Simulation summary

* HfSnS₄ [C2/m, no. 12], 2D sheet, 1L: vdW-DF-cx ΔEf -1.1 eV per atom
* galena (lead sulfide) [Fm3̄m, no. 225], neutral S antisite on the Pb site, 32 atoms/cell: DFT-PBEsol largest on-site spin moment 0.511 Bohr magnetons
* barium tetrafluorostannate [P4/nmm, no. 129]: HSE06@PBE calculated smallest direct gap 4.489 eV
* Mg₂HgZn₂Te₅ [Cm, no. 8], neutral interstitial Mg, 30-atom cell, chemical potentials of the pure elements: PET-OMat-S (machine-learned potential) formation energy E_f 0.5 eV
* Ni2GeSi [P21], (001) surface, 13.8 Å film: DFT-PBEsol density of states N(E) averaged over approximately EF ± 0.2 eV 0.435 states/eV per atom
* tantalum nitride (101̄0) surface [P6̄2m, no. 189], d_slab = 16.4 Å: AM05 density of states N(E) averaged over approximately EF ± 0.2 eV 0.236 states/eV per atom
* ordered Cd₀.₅Zn₀.₅S (112̄0) surface [R3m, no. 160], d_slab = 4.0 Å: PBE0@PBE ionization energy 7.2 eV
* molybdenum ditelluride [P2₁/m, no. 11]: r2SCAN+D3(BJ) unit-cell edge length a 6.329 Å, b-axis lattice constant 3.500 Å, c-axis lattice parameter 13.91 Å, mass per unit volume 7.578 g/cc, average nearest-neighbor distance 2.733 Å, β (conventional cell) 92.95 deg; vs expt.: a = 6.328, b = 3.475, c = 13.861 Å (1T' monoclinic, single crystal, synchrotron XRD, on the paper's own axes), density = 7.67 g/cm³ (β, monoclinic)
* beta-gallium oxide (100) surface, d_slab = 18.2 Å: DFT-PBE ionization energy 7.0 eV
* ZnGePAs [R3m]: PET-MAD-S 1.6 (machine-learned potential) Voigt–Reuss–Hill shear modulus 39.83 GPa, aggregate Young's modulus Y (VRH) 99.27 GPa, C11 134.9 GPa, C12 46.88 GPa, C13 26.13 GPa, C33 121.8 GPa
* Ca₂CuAl₇ [P4mm, no. 99], neutral Ca vacancy (next to 16 Al), 40 atoms/cell: DFT-PBEsol density of states N(E) averaged over approximately EF ± 0.4 eV 0.311 states/eV per atom
* HgZnSSe [R3m], (11-20) surface, 8.3 Å film: DFT-PBE ionization energy 5.8 eV
* TiNiSi2 [Pmn21]: DFT-PBE density of states N(E) averaged over approximately EF ± 0.4 eV 0.410 states/eV per atom
* ordered Ga₀.₅Al₀.₅As [P1, no. 1], neutral Ga vacancy (site 3 of 3), 36 atoms/cell: DFT-PBEsol average outward displacement of the defect's nearest neighbors -0.273 Å, displacement d_max of the most displaced host atom 0.301 Å
* wurtzite beryllium telluride, neutral interstitial Be, in the beryllium-rich limit, using a cell of 48 atoms: MACE-MPA-0 (machine-learned potential) formation energy E_f 2.3 eV
* MgZnGeO₄ [Imma, no. 74]: SevenNet-l3i5 (machine-learned potential) bulk modulus 161 GPa